| Compound | Symmetry | System | Theory | Remark | Highest Γ-point phonon frequency [cm⁻¹] | expt. |
|---|---|---|---|---|---|---|
| ZrPt2Ni | P4/mmm | - | DFT (LDA) | without LO-TO splitting | 209 | - |
| orthorhombic AlB$_{3}$P$_{2}$Sb$_{2}$ | #35 | - | hybrid DFT (HSE06) | without LO-TO splitting | 653 | - |
| tetragonal Fr$_{5}$HCl$_{4}$ | #87 | - | DFT (r2SCAN) | without LO-TO splitting | 440 | - |
| CdI2-type SiS$_{2}$ | - | - | rev-vdW-DF2 | without LO-TO splitting | 559 | SiS2 (bulk chain structure of edge-sharing tetrahedra, Ibam): highest zone-centre phonon 630 cm⁻¹ (Raman) |
| tetragonal InGeGaTe$_{3}$ | #107 | +2% biaxial strain in the (100) plane | DFT (r2SCAN) | without LO-TO splitting | 157 | - |
| Ta2V2CN | P3m1 | - | DFT (PBEsol) | without LO-TO splitting | 676 | - |
| L12 Fe$_{3}$Ga | - | - | DFT (PBEsol) | without LO-TO splitting | 301 | - |
| monoclinic Ba$_{6}$Se$_{3}$TeS$_{2}$ | #12 | -2% biaxial strain in the (001) plane | DFT (PBEsol) | without LO-TO splitting | 188 | - |
| NaLiRaSnSe4 | I-4 | +2.4% uniaxial strain along [001] | DFT (r2SCAN) | without LO-TO splitting | 317 | - |
| tetragonal B$_{2}$AsP | #115 | - | DFT (PBEsol) | without LO-TO splitting | 756 | - |
| tetragonal PbSe$_{2}$ | #140 | +1.5% uniaxial strain along [100] | DFT (r2SCAN) | without LO-TO splitting | 270 | - |
| SnIn4Te7 | P-3m1 | on the lattice of SnSb4Te7 | rVV10 | without LO-TO splitting | 136 | - |